Sn$_2$Co$_{21}$B$_6$ (space group No. 225) by r2SCAN => enthalpy of formation -0.08 eV atom⁻¹
alpha-magnesium dihydride (space group No. 136) by r2SCAN => enthalpy of formation -0.27 eV atom⁻¹; vs experimental value: formation enthalpy = -75.3 kJ/mol (rutile)
α-germanium(II) sulfide by r²SCAN+rVV10 => enthalpy of formation -0.28 eV atom⁻¹; vs experimental value: formation enthalpy = -69 kJ/mol (orthorhombic)
PtCa$_3$Sr (space group No. 65) by r2SCAN => enthalpy of formation -0.49 eV atom⁻¹
PtV$_2$C (space group No. 194) by r2SCAN => enthalpy of formation -0.64 eV atom⁻¹
beta-tantalum heminitride by r2SCAN => enthalpy of formation -1.03 eV atom⁻¹; vs experimental value: formation enthalpy = -270.7 kJ/mol (298.15 K, combustion bomb calorimetry)
Al$_6$Cu$_3$Fe (space group No. 156) by r2SCAN => enthalpy of formation -0.23 eV atom⁻¹
caesium hypophosphite (space group No. 62) by r2SCAN => enthalpy of formation -1.44 eV atom⁻¹
VTiN (space group No. 31) by r2SCAN => enthalpy of formation -1.26 eV atom⁻¹
BaSO4 (space group I41/amd) by r2SCAN => enthalpy of formation -2.41 eV atom⁻¹; vs experimental value: BaSO4 (Pnma): formation enthalpy = -1473.2 kJ/mol, or -2.5448 eV/atom (298 K)
PbCu$_2$Th$_2$ (space group No. 127) by r2SCAN => enthalpy of formation -0.28 eV atom⁻¹
Zr$_5$Te$_4$ (space group No. 87) by r2SCAN => enthalpy of formation -0.96 eV atom⁻¹
Sm-Mg-Rh compound Sm₂MgRh₂ (space group #71) by r2SCAN => enthalpy of formation -0.70 eV atom⁻¹
Mn$_4$YP$_2$ (space group No. 136) by r2SCAN => enthalpy of formation -0.75 eV atom⁻¹
GaV3O9 (space group C2/c) by r2SCAN => enthalpy of formation -2.40 eV atom⁻¹
Fe$_3$NaO$_5$ (space group No. 58) by r²SCAN+U => enthalpy of formation -1.73 eV atom⁻¹